Crystal; Space group; Case; Theory; Remark; Result; experiment
ordered AlP₀.₂₅As₀.₂₅Sb₀.₅; Cm, #8; -1% biaxial strain in the (100) plane; MACE-MPA-0+D3(BJ) (machine-learned potential); -; volume 24.4 Å³ per atom; -
MgPbO₂; P4mm, #99; -; rev-vdW-DF2; -; electron effective mass 0.39 electron masses; -
ZrHf₂SSe₅; P3m1, #156; -; r²SCAN+rVV10; without LO-TO splitting; highest zone-center phonon 303 cm⁻¹; -
ordered NiGa₀.₅Al₀.₅; P4/mmm, #123; -2% biaxial strain in the (110) plane; DFT-LDA; -; volume 11.3 Å³ per atom; -
Bi4TeSe3; R-3m; +1% biaxial strain in the (0001) plane; DFT (PBEsol); -; "lattice constant a 4.662 Å; lattice constant c 36.04 Å; density 8.816 g/cm³; mean distance to the nearest neighbour 3.060 Å; shortest distance from Te to its first shell of neighbours 3.196 Å; longest distance from Te to its first shell of neighbours 3.196 Å"; -
C; Fd3̄m, #227; -0.75% biaxial strain in the (111) plane; PBE+D4; -; volume 5.6 Å³ per atom; unstrained C (Fd-3m): volume = 5.67 Å³/atom (293 K, diffraction)
AuBi₄; P4/nbm, #125; on the lattice of PtBi4; DFT (PBE); -; "mean distance to the nearest neighbour 3.003 Å; mean distance from the Au site to its 8 nearest neighbours 3.003 Å"; -
ordered InTe₀.₅Se₀.₅; Cm, #8; -0.8% uniaxial strain along [100]; DFT (PBEsol); -; calculated smallest direct gap 0.180 eV; -
ZrTaW2Si8; C222; -1% uniaxial strain along [100]; PET-OMat-S (machine-learned potential); -; volume 14.5 Å³ per atom; -
In6Sb5N; P31m; -; DFT (r2SCAN); -; volume 30.9 Å³ per atom; -
ordered Ba₀.₇₅Sr₀.₂₅CoO₃; Pm, #6; spins ferromagnetic; DFT (PBE); doubtful: it includes the strain energy of another functional's geometry; formation energy -1.93 eV per atom; -
Hf4SO7; P1; -1% uniaxial strain along [010]; DFT (PBE); -; calculated band gap 3.31 eV; -
Al₅GaP₆; P31m, #157; -; DFT (r2SCAN); doubtful: it includes the strain energy of another functional's geometry; formation energy -0.70 eV per atom; -
LaCu₃Sn₂; P6/mmm, #191; -; PBE+rVV10L; -; density of states within about 0.2 eV of the Fermi level 0.509 states/eV per atom; -
Mg₃Al; Pm3̄m, #221; -; MACE-MPA-0 (machine-learned potential); -; "longitudinal speed of sound in a polycrystal 6.204 km/s; transverse speed of sound in a polycrystal 3.325 km/s; elastic Debye temperature 400.9 K"; -
NaAuRe₂O₈; I4̄, #82; -; DFT (PBEsol); -; volume 13.7 Å³ per atom; -
Fe₂CoMn; P4/mmm, #123; -; DFT (PBEsol); doubtful; volume 10.3 Å³ per atom; -
Gd2Co7-type La₂Ni₇; -; +1% biaxial strain in the (0001) plane; DFT (PBEsol); -; volume 14.5 Å³ per atom; unstrained La2Ni7 (P63/mmc): volume = 15.12 Å³/atom (diffraction)
V₂InO₅; Pmmn, #59; -; PBE+U; -; largest spin moment on one atom 1.550 μB; -
HfSi₅N₈; F4̄3m, #216; -; DFT (PBEsol); -; formation energy -1.13 eV per atom; -
ordered InP₀.₇₅As₀.₂₅; Amm2, #38; -; optB88-vdW; doubtful: the gap is so narrow that the bands may be crossed or inverted; calculated band gap 0.02 eV; -
Sn; P6₃/mmc, #194; -; DFT (PBEsol); -; "elastic constant C44 19.12 GPa; Poisson's ratio (Hill average) 0.276; Vickers hardness (empirical estimate) 3.359 GPa; longitudinal speed of sound in a polycrystal 3.567 km/s; transverse speed of sound in a polycrystal 1.983 km/s; elastic Debye temperature 201.3 K"; "Sn (I41/amd): Poisson's ratio = 0.36, longitudinal speed of sound = 3.32 km/s (293 K, isotropic solid), transverse speed of sound = 1.67 km/s (polycrystal, 295 K), Debye temperature = 200 K (compiled low-temperature limit); Sn (body-centred tetragonal, I41/amd): Knoop hardness = 7 kgf/mm², or 0.069 GPa"
ordered Rb₀.₅K₀.₅AsF₆; P1̄, #2; +1.6% biaxial strain in the (001) plane, other dimensions held; HSE06@PBE; -; calculated smallest direct gap 7.758 eV; -
Mg₂Cd₃HgTe₆; Cm, #8; -; DFT (PBE); -; volume 35.7 Å³ per atom; -
PtNi₃SiGe₃; Pm, #6; -3.6% biaxial strain in the (001) plane; DFT (PBEsol); -; calculated band gap 0.00 eV; -
KScZr2O6; Amm2; -; DFT (r2SCAN); -; electron effective mass 1.63 electron masses; -
Pb₃HgS₄; R3̄m, #166; -; HSEsol; -; calculated band gap 0.94 eV; -
LiPF6; R-3; +3% biaxial strain in the (0001) plane; GW (G0W0@PBEsol); -; calculated smallest direct gap 12.60 eV; -
GeBi₂Te₄; -; nanosheet; SCAN; doubtful; electron affinity 4.97 eV; -
Nb₄CP₃; P3m1, #156; -; DFT-LDA; -; density of states within about 0.4 eV of the Fermi level 0.451 states/eV per atom; -
hcp Ag; P6₃/mmc, #194; +0.5% uniaxial strain along [0001]; DFT (PBEsol); -; density of states within about 0.2 eV of the Fermi level 0.296 states/eV per atom; -
fluorite-type Al₂Cu; -; -; optB86b-vdW; -; "elastic constant C44 63.02 GPa; Poisson's ratio (Hill average) 0.259; longitudinal speed of sound in a polycrystal 6.497 km/s; transverse speed of sound in a polycrystal 3.707 km/s; elastic Debye temperature 487.5 K"; Al2Cu (I4/mcm): Poisson's ratio = 0.34, Debye temperature = 402 K (single crystal, from elastic constants, pulse-echo-overlap elastic constants at 4.2 K)